DFT results

| formula | symmetry | functional | remark | result | measured |
|---|---|---|---|---|---|
| In4Mg3Se9 | C2 | r2SCAN+rVV10 | - | magnetic moment 0.00 Bohr magnetons per atom | - |
| BeCuGePN4 | I-4 | r²SCAN | - | magnetic moment 0.00 Bohr magnetons per atom | - |
| Ga2Y2SrO7 | I4/mmm | a fit to the RPA's screening (on r2SCAN's bands) | - | screening parameter 1.46 Å⁻¹ | - |
| B4ON3F | Pnma | r2SCAN+rVV10 | no self-trapped carrier was found | self-trapping energy for holes 0.00 eV | - |
| ZrHfO4 | P21/c | a search for hops corrected in HSE06 (with a learned potential, which alone relaxed some or all structures) | - | lowest barrier to long-range interstitial Cu migration with the HSE06 hybrid functional 0.18 eV | - |
| SiC | Pnnm | a fit to the RPA's screening (on r2SCAN's bands) | - | screening parameter 1.42 Å⁻¹ | - |
| RhZnLa2O6 | P21/c | r²SCAN | - | average volume per atom 12.5 Å3/atom | volume 12.50 Å³/atom (diffraction) |
| Ga2CuLiO4(012) surface | Pc | r²SCAN | - | surface energy 1.19 J/m² | - |